Formula, Space group, System, Theory, Result, measured
C30H12O4, "P-1, #2", -, r2SCAN+D3(BJ), computed smallest direct gap 1.609 eV, "C30H12O4 (P-1): optical gap = 2.2 eV (film, UV-vis absorption onset)"
Pb4O2TeSe, Amm2, -, HSE06, computed smallest direct gap 1.752 eV; median energy of the optical transitions 3.519 eV, -
LiScSeTe, "R3m, #160", -, revM06, computed smallest direct gap 4.075 eV, -
Ga6P4SbAs, "C222, #21", -, r²SCAN, computed smallest direct gap 1.160 eV, -
Ba2ZrSnO6, P4/mmm, -, PBE0, computed smallest direct gap 5.099 eV, "BaZr0.5Sn0.5O3 (alloy, Pm-3m): band gap = 4.2 eV (UV-vis diffuse reflectance at room temperature)"
Ca3ScNP2, "Immm, #71", -, r2SCAN+rVV10, computed smallest direct gap 0.904 eV, -
C7H8S, "P21, #4", -, LDA, computed smallest direct gap 3.547 eV, -
PdO2F2, P-1, +0.8% biaxial strain in the (100) plane, HSE06+D3(BJ), computed smallest direct gap 2.163 eV, -